Formula & Space group & Case & Functional & Result & lab value \\
\hline
Hf₃PtS₈ & P3̄m1 & same cell size and shape as Hf₃PtSe₈ & HSE06+D3(BJ) & computed lowest direct bandgap 2.087 eV & - \\
ordered TlBr₀.₈I₀.₂ & C2/m & +3% biaxial strain in (001), no Poisson relaxation & DFT-HSE06 & computed lowest direct bandgap 3.046 eV & - \\
2H-ScCuO₂ & - & strained +2.4% in shear between [11̄00] and [112̄0] & DD-r2SCANH & computed lowest direct bandgap 4.048 eV & unstrained ScCuO2 (3-layer polytype, R-3m): optical gap 3.88 eV (powder, UV-vis absorption spectra) \\
BaBi₂O₆ & C2/c & - & r2SCAN0 & computed lowest direct bandgap 3.385 eV & BaBi2O6 (P-31m): optical gap 1.93 eV (diffuse reflectance) \\
Mg2Al2Se5 & P-3m1 & at 3 GPa & DFT (LDA) & computed lowest direct bandgap 1.319 eV & - \\
AgRhGeS₄ & Imma & - & DFT-HSE06 & computed lowest direct bandgap 1.585 eV; median optical transition energy 4.540 eV & - \\
tetragonal BaCu₂S₂ & - & - & PBE0 & computed lowest direct bandgap 1.627 eV & BaCu2S2 (α, Pnma): band gap 2.3 eV \\
Pb₃STeSe & C2/m & under biaxial strain of -2.4% in the (100) plane & DFT-r2SCAN & computed lowest direct bandgap 0.735 eV & - \\